DFT results

[RPBE] epsilon-cobalt monosilicide (001), 4.4 Å film: work function = 4.5 eV [measured: CoSi (P213): work function = 4.87 eV (polycrystal)]
[LDA] InSbTe3 (space group No. 160), free-standing 2D crystal, 2 layers (remark: doubtful): work function = 4.8 eV
[GGA-PBE] copper, (111) slab, about 8 Å thick, with Co for the outermost Cu: work function = 5.2 eV
[r²SCAN] titanium disulphide (space group No. 164), free-standing 2D crystal, 5 layers (remark: doubtful): work function = 5.9 eV
[GGA-PBE] PdNiGeSi (space group Pmm2), (110) surface, 9.4 Å film: work function = 4.7 eV
[LDA] RhCuF8 (100) (space group No. 44), 9.3 Å film: work function = 8.9 eV
[GGA-PBEsol] ordered Si0.75Ge0.25 (010) (space group No. 9), 13.4 Å film, hydrogen-capped (remark: doubtful): work function = 4.1 eV
[GGA-PBEsol] TiRhCoAl (space group P4mm), (110) surface, 6.4 Å film: work function = 4.7 eV
[GGA-PBEsol] CrNi3 (11-20) (space group No. 187), 7.4 Å film (remark: doubtful): work function = 4.4 eV
[LDA] RuSbS (001) (space group No. 14), 11.5 Å film: work function = 4.9 eV
[r²SCAN] PtCu (10-11) (space group No. 166), 4.6 Å film: work function = 5.5 eV
[r²SCAN] LaIrNiAs2 (100) (space group No. 129), 6.5 Å film: work function = 4.0 eV
[GGA-PBEsol] metallic rhodium (111), 10.9 Å film: work function = 5.3 eV [measured: work function = 5.4 eV (fcc, (111) face)]
[GGA-PBE] TiV3O8 (001) (space group No. 71), 9.8 Å film: work function = 5.4 eV
[GGA-PBE] CoFe, (010) film, about 10 Å thick ({110} on the underlying cubic axes): work function = 4.9 eV
[LDA] gallium bismide (001) (space group No. 129), 18.8 Å film: work function = 4.6 eV
[GGA-PBE] HfTe2, neutral Te-on-Hf antisite in a sheet, 36-atom cell: work function = 4.6 eV
[GGA-PBEsol] Ta2WMo2 (100) (space group No. 12), 13.0 Å film: work function = 4.1 eV
[GGA-PBE] CSi2 (110) (space group No. 74), 11.3 Å film: work function = 4.6 eV
[r²SCAN] ordered Ba0.5Sr0.5PtSb3 (110) (space group No. 38), 10.6 Å film: work function = 3.8 eV
[GGA-PBEsol] MoAlB MAB phase (001), 6.2 Å film: work function = 4.5 eV
[rev-vdW-DF2] ZrTi2N3 (001) (space group No. 71), 9.3 Å film: work function = 3.7 eV
[GGA-PBE] PtAg (11-20) (space group No. 187), 7.0 Å film: work function = 4.5 eV
[r²SCAN] PtHg2GaPb2 (11-20) (space group No. 166), 9.5 Å film: work function = 4.2 eV
[GGA-PBE] TaReSi4 (100) (space group No. 12), 15.8 Å film: work function = 5.1 eV
[GGA-PBEsol] MnNi4 (space group I4/mmm), (110) surface, 6.9 Å film (remark: doubtful): work function = 5.0 eV
[optB88-vdW] FePt2Ni (110) (space group No. 47), 4.3 Å film: work function = 5.2 eV
[LDA] MoReS4 (space group C2/m), sheet, 1 layer: work function = 4.7 eV
[r²SCAN] NiFe (100) (space group No. 12), 12.4 Å film: work function = 4.9 eV
[GGA-PBEsol] TiNiSi2 (001) (space group No. 59), 4.8 Å film: work function = 4.0 eV
[GGA-PBEsol] MoCrSi2 (001) (space group No. 4), 4.7 Å film: work function = 4.2 eV
[optB86b-vdW] molybdenum (110), 11.2 Å film: work function = 4.7 eV [measured: work function = 4.95 eV ((110) face)]